DFT results

crystal & symmetry & case & experiment & functional & remark & volume [Å³/atom] \\
\hline
trigonal SbSeBr & P3m1 & P3m1 order with 12% unlike pairs & - & rev-vdW-DF2 & - & 29 \\
tetragonal Au$_2$AgSb & P4/mmm & - & - & rMS-RPBEl & - & 21 \\
monoclinic AgAlSe$_2$O$_8$ & C2/m & at 6 GPa & - & r2SCAN & - & 12 \\
orthorhombic Ta$_{12}$RhAuSb$_2$ & Pmm2 & -0.8% biaxial strain in the (001) plane & - & HSE06 & - & 18 \\
tetragonal Cd$_2$GeTe$_4$ & I-42m & - & - & PBEsol & - & 33 \\
monoclinic MgVI$_4$ & P2/m & - & - & PET-OMat-S+D3(BJ) (machine-learned potential) & - & 32 \\
monoclinic Mg$_3$Y$_4$Co$_2$ & P2/m & +1.5% uniaxial strain along [100] & - & PBEsol & - & 23 \\
monoclinic FePd$_2$Ni$_6$ & C2/m & - & - & PBEsol & - & 12 \\
hexagonal YSn$_3$N$_4$ & P6$_3$/mmc & - & - & HSE06 & - & 14 \\
trigonal Co$_2$Ga$_2$Se$_5$ & P-3m1 & at 1.5 GPa & - & r2SCAN+rVV10 & - & 20 \\
ilmenite-type ZnGeO3 & R-3 & - & - & PBEsol & - & 10 \\
cubic HfFeMg$_4$ & F-43m & - & - & r2SCAN & not the ground state & 20 \\
rhombohedral NaBrF$_2$ & R-3m & - & - & SCAN+rVV10 & - & 17 \\
orthorhombic C$_2$N$_2$S & Pbca & +1% biaxial strain in the (100) plane & unstrained C2N2S (Pbca): volume = 18.88 Å³/atom (diffraction) & r2SCAN+D3(BJ) & - & 17 \\
tetragonal LaOs$_2$Ge$_2$ & I4/mmm & - & - & LDA & - & 18 \\
orthorhombic BiSbSTe$_2$ & Imm2 & - & - & PBEsol & - & 29 \\